First-principles data

| compound | symmetry | system | method | remark | result | measured |
|---|---|---|---|---|---|---|
| LaSiGeTaO8 | I-4m2 | - | LDA | doubtful | mean electron mass 1.88 electron masses | - |
| AlB5N6 | Amm2 | pressurized to 8 GPa | rev-vdW-DF2 | - | lattice constant a 5.853 Å; lattice constant b 2.573 Å; lattice constant c 13.69 Å; density 2.659 g/cm³; mean distance to the nearest neighbour 1.467 Å; shortest distance from Al to its first shell of neighbours 1.664 Å | - |
| HfZrGe2O8 | I-4 | under biaxial strain of +1.6% in the (001) plane, other dimensions fixed | revTPSS | - | mean electron mass 0.76 electron masses | - |
| SiGeP2O | P21 | biaxially strained by +1.5% in the (010) plane | PBEsol | - | hole mass (harmonic mean over directions) 0.747 m_e; energy relative to the unstrained cell 2.569 meV/atom; mean in-plane stress, positive in tension 1.551 GPa | - |
| WTiO4 | I-4m2 | biaxially strained by +1% in the (001) plane | PET-MAD-S 1.6 (machine-learned potential) | - | energy relative to the unstrained cell 4.094 meV/atom; mean in-plane stress, positive in tension 5.755 GPa | - |
| PbHgSeTe | P3m1 | - | HSE06 | - | theoretical band gap 0.41 eV | - |
| CsLuTi2O6 | Amm2 | - | PBE | - | hole mass (harmonic mean over directions) 1.868 m_e | - |
| Mg2PBr | R3m | - | RPBE | doubtful | hole mass (harmonic mean over directions) 0.449 m_e | - |
| Cd2HgSeTe2 | I-4m2 | - | revPBE+D3(BJ) | - | bulk modulus 45 GPa | - |
| Ag2TaNbO6 | R3 | - | MACE-MPA-0 (machine-learned potential) | - | lowest optical phonon at the zone centre (negative if imaginary) 60.58 cm⁻¹ | - |
| SrSnTi2O6 | P4/mmm | pressurized to 2 GPa | HSE06 | - | theoretical band gap 2.53 eV | - |
| AsSbSe2Te | R3m | - | MACE-MPA-0+D3(BJ) (machine-learned potential) | - | energy of formation -0.14 eV per atom | - |
| KBiHf2O6 | Amm2 | biaxially strained by +1.5% in the (001) plane | PBE | - | mean in-plane stress, positive in tension 4.180 GPa | - |
| tetragonal SnO | - | - | optB88-vdW | - | volume 19.1 Å³ per atom | volume 18.13 Å³/atom (296 K, diffraction) |
| ordered CdS0.2Se0.8 | R-3m | - | PBEsol | - | density 6.905 g/cm³; mean distance to the nearest neighbour 2.788 Å; lattice constant a 3.952 Å; lattice constant c 48.55 Å; mean distance from the Cd site to its 6 nearest neighbours 2.797 Å | - |
| ZrSiO4 | F-43m | - | PET-MAD-S 1.6 (machine-learned potential) | - | volume 23.2 Å³ per atom | ZrSiO4 (I41/amd): volume 10.95 Å³/atom (diffraction) |